Computed values

| formula | symmetry | system | functional | result | expt. |
|---|---|---|---|---|---|
| Ga3AlN4 | Cmmm | substitutional carbon on the nitrogen site (next to 1 Al and 5 Ga), dopant: C, 25% | GGA-PBE | lattice constant a 6.068 Å; unit-cell parameter b 8.605 Å; lattice constant c 2.977 Å; average distance from the impurity site to the 6 nearest atoms 2.138 Å; relative change in volume per atom 3.036 % | - |
| epsilon-indium sulphide | - | - | LDA | lattice constant a 6.524 Å; lattice constant c 17.47 Å | a = 6.561, c = 17.57 Å (diffraction) |
| MgZnO2 | P3m1 | substitutional gallium on the zinc site (site 3 of 3), dopant: Ga, 16.7% | LDA | lattice constant a 3.243 Å; lattice constant c 15.32 Å; average distance from the impurity site to the 4 nearest atoms 1.950 Å; relative change in volume per atom 1.407 % | - |
| Fe2PtPd | Pmmm | - | GGA-PBEsol | lattice constant a 2.678 Å; unit-cell parameter b 3.703 Å; lattice constant c 5.371 Å; theoretical density 12.88 g/cm3; mean distance to the closest neighbouring atom 2.647 Å; shortest nearest-neighbor distance 2.644 Å | - |